Calculated properties

CoC2N2S2 in C2/m, monoclinic by PBEsol+SOC => largest spin moment on one atom 0.873 μB, largest orbital moment on one atom, in size 0.033 μB; vs observed: ordered moment = 3.02 μB (for Co, 1.5 K, neutron powder diffraction)
MnNb2O6 in C2/m, monoclinic by PBEsol => largest spin moment on one atom 4.140 μB
CsRbNiO2 in Cmcm, orthorhombic by PBEsol+U => largest spin moment on one atom 1.453 μB
BaVZnF6 in P312, trigonal by WC => largest spin moment on one atom 2.683 μB
KCoO2 in P4/nmm, -2% biaxial strain in the (001) plane by AK13 (remark: not the ground state) => largest spin moment on one atom 2.932 μB
VMoSe4 in P-6m2, hexagonal by HSE06 => largest spin moment on one atom 1.252 μB
IrRuPt2O8 in Immm, orthorhombic by r2SCAN (remark: doubtful: two programs disagree under PBEsol) => largest spin moment on one atom 0.986 μB
K2CrOCl5 in Cm, monoclinic by rev-vdW-DF2+U => largest spin moment on one atom 1.415 μB
WCrO4 in Immm, orthorhombic by r2SCAN => largest spin moment on one atom 2.501 μB
CuF3 in C2/m, -2.4% biaxial strain in the (001) plane, other dimensions held by LDA+U => largest spin moment on one atom 1.083 μB
Ba2RuTlO6 in Fm-3m, cubic, on the lattice of Ba2RuAlO6 by PBEsol => largest spin moment on one atom 1.540 μB
Ca2FeO3 in Immm, orthorhombic by LDA (remark: doubtful) => largest spin moment on one atom 2.090 μB
GeCu2O4 in C2/c, monoclinic, +2.4% uniaxial strain along [100], other dimensions held by PBEsol => largest spin moment on one atom 0.551 μB, energy relative to the unstrained cell 5.970 meV/atom, uniaxial stress, positive in tension 7.207 GPa; vs observed: unstrained GeCu2O4 (I41/amd): ordered moment = 0.89 μB (for Cu, 2 K, neutron powder diffraction)
BiFeB2O6 in R-3, rhombohedral, on the lattice of YFeB2O6 by LDA => largest spin moment on one atom 4.164 μB
BaMnZnF6 in P312, trigonal by r2SCAN => largest spin moment on one atom 4.424 μB
Ba2MnTeO6 in Fm-3m, -1.5% biaxial strain in the (001) plane by r2SCAN+rVV10 (remark: not the ground state) => largest spin moment on one atom 4.330 μB; vs observed: unstrained Ba2MnTeO6 (Fm-3m): ordered moment = 4.34 μB (for Mn, 2.1 K, neutron powder diffraction)